Calculated properties

hybrid DFT (HSE06) gives a neutral tellurium vacancy defect in paratellurite (TeO2) (24-atom cell) a calculated widest gap near the Fermi level of 2.167 eV and a calculated gap between filled and empty levels of 2.167 eV. In the lab, undoped TeO2 (α, P41212) shows an optical gap of 3.75 eV.
DFT (r2SCAN) predicts that the (111) surface of L12 ScAl3 (space group Pm-3m) (7.1 Å film) (remark: doubtful: it includes the strain energy of another functional's geometry) has a surface energy of 1.37 J/m2.
DFT (r2SCAN) gives the (001) facet of monoclinic Li2CO3 (11.5 Å film) a calculated smallest direct gap of 5.892 eV. Experiment gives bulk Li2CO3 (C2/c) an optical gap of 7.5 eV (roughly, between 7.1 and 7.6 eV by the onset's assumed shape, at 295 K, by reflection electron energy loss spectroscopy).
DFT (PBEsol) predicts that CaCl2-type CaBr2 (space group Pnnm) has a mean electronic relative permittivity of 3.315 and a long-wavelength refractive index (mean over directions) of 1.821.